Simulation summary

compound	space group	experiment	method	atomic volume [A^3/atom]
TaSTe	R3m	-	PBE+D3(BJ)	22.2
L21 LuAu2In	-	volume 19.84 Å³/atom (diffraction)	r2SCAN	20.2
CoFe	Cmmm	CoFe (Pm-3m): volume 11.66 Å³/atom (diffraction)	EAM (force field)	11.4
Mg3Cd5S8	Pm	-	PET-OMAD-S+D3(BJ) (machine-learned potential)	23.2
InGa3Al4P6As2	Pm	-	PBEsol	21.5
SrCaZnWO6	Pc	-	LDA	11.7
ZnCdSn2As2P2	P1	-	optB88-vdW	26.7
Ga2Se2S	P1	-	PET-MAD-S 1.6+D3(BJ) (machine-learned potential)	23.4